Q: What does DFT (LDA) give for a (100)-oriented potassium tetrafluorogallate surface [I$\bar{4}$m2, tetragonal] (film 3.7 angstroms in thickness)?
A: The electron affinity (EA) is 3.91 eV.

Measurements on BP (F-43m) find a volume of 11.68 Å³/atom (diffraction).
Task: estimate the DFT (PBE) result for wurtzite boron phosphide.
Answer: cell volume per atom 11.8 Å³/atom

Q: What does DFT (PBEsol) give for B$_\text{N}$ (site 1 of 2) in Ti$_3$CN$_2$ [P2$_1$/m, monoclinic] (x_B = 25%)?
A: The electronic DOS in a window of about ±0.4 eV centered on the Fermi energy is 0.296 states/eV per atom.

Q: What does DFT (PBEsol) give for the (10-10) surface of ZrN [P63/mmc] (11.0 Å film)?
A: The γ$_{surf}$ is 1.75 J/m2.

Q: What does DFT (PBEsol) give for neutral Si$_\text{Os}$ (13-fold site) in osmium monosilicide [R3, rhombohedral] (biaxially strained by +1% in the (111) plane, cell of 32 atoms)?
A: The average outward breathing displacement of the defect's nearest neighbours is -0.024 Å and the largest host-atom relaxation distance is 0.218 Å.

Q: What does PET-OMat-S (machine-learned potential) give for Be$_2$YTaSi$_2$ [P$\bar{3}$m1, trigonal]?
A: The lowest zone-center optical phonon frequency (negative if imaginary) is 147.2 cm⁻¹.

Q: What does HSE06@PBE give for the (010) surface of RbInBr4 [P21/c] (3.6 Å film)?
A: The calculated band-gap energy is 3.56 eV.

Q: What does PET-OMAD-S (machine-learned potential) give for TlBiSeTe [R3m, rhombohedral]?
A: The lowest zone-center optical phonon frequency (negative if imaginary) is 45.83 cm⁻¹.

Q: What does DFT (LDA) give for P$_\text{O}$ (site 1 of 2) in ordered In$_{1.5}$Ga$_{0.5}$O$_3$ [R3, rhombohedral] (x_P = 8.33%)?
A: The total spin magnetic moment of the cell is 0.951 μB and the largest on-site spin moment is 0.752 μB.

Q: What does PET-OMat-S (machine-learned potential) give for a (010)-oriented Al$_5$GaSb$_6$ surface [Cm, monoclinic] (film 13.2 angstroms in thickness)?
A: The γ$_{surf}$ is 0.55 J/m2.

Q: What does DFT (r2SCAN) give for TiIrO$_4$ [Cmmm, orthorhombic]?
A: The E$_{form}$ is -2.07 eV atom⁻¹.

Task: estimate the DFT (LDA) result for a (010)-oriented TaMo surface [Cmmm, orthorhombic] (film 7.0 angstroms in thickness) (remark: doubtful: it includes the strain energy of another functional's geometry).
Answer: γ$_{surf}$ 3.06 J/m2